Simulation summary

| Crystal | Space group | Case | Functional | Remark | Result | experiment |
|---|---|---|---|---|---|---|
| Ga4AsSb3 | Pmm2 | - | GGA-PBE | - | atomic volume 28.4 Å3/atom | - |
| zinc-blende ZnSe | - | ε_biax = +1% in the (001) plane | GGA-PBE | - | E_strain 0.878 meV/atom | - |
| hexagonal InGaO3 | P63/mmc | +0.5% uniaxial strain along [0001] | GGA-PBEsol | - | E_strain 0.150 meV/atom; uniaxial tensile stress (negative in compression) 0.975 GPa | - |
| SrPbPI | Pmm2 | - | PBE+D3 | - | lowest optical-branch frequency at the BZ center (negative for an imaginary mode) -26.57 cm-1 | - |
| ordered AlSb₀.₈As₀.₂ | R3m | - | SevenNet-l3i5 (machine-learned potential) | - | elastic stiffness coefficient c44 16.49 GPa | - |
| Li₂TiTa | Pmm2 | with the lattice vectors of Li₂ScTa | r²SCAN | - | D(E) averaged from about 0.2 eV below to about 0.2 eV above EF 0.657 states/eV per atom; average Fermi velocity 3.685 10⁵ m/s | - |
| BaPbZr2O6 | P4/mmm | -1.6% uniaxial strain along [001] | HSE06@PBE | - | theoretical Eg (direct) 4.980 eV | - |
| MnCo₂Ge | Fm-3m | - | GGA-PBE | doubtful: it includes the strain energy of another functional's geometry | formation energy per atom -0.21 eV per atom | formation enthalpy -127 kJ/mol (give or take 0.031, at 298 K, by direct synthesis calorimetry) |
| ZrTiNb₂N₄ | C2/m | -1% strain applied along the [100] axis | MACE-MPA-0 (machine-learned potential) | - | E_strain 0.591 meV/atom; uniaxial tensile stress (negative in compression) -1.692 GPa | - |
| Li₂SrSnS₄ | I-42m | at 2 gigapascals | GGA-PBEsol | without LO-TO splitting | highest Γ-point phonon frequency 401 cm-1 | - |
| InTe (indium(II) telluride) | F-43m | - | GGA-PBEsol | - | D(E) averaged from about 0.2 eV below to about 0.2 eV above EF 0.839 states/eV per atom; average Fermi velocity 4.028 10⁵ m/s; total-energy difference E − E_I4/mcm 233.2 meV/atom | - |
| TaW₃Mo₂ | Amm2 | applied [100]–[001] shear of +6.75% | LDA | - | D(E) averaged from about 0.2 eV below to about 0.2 eV above EF 0.464 states/eV per atom | - |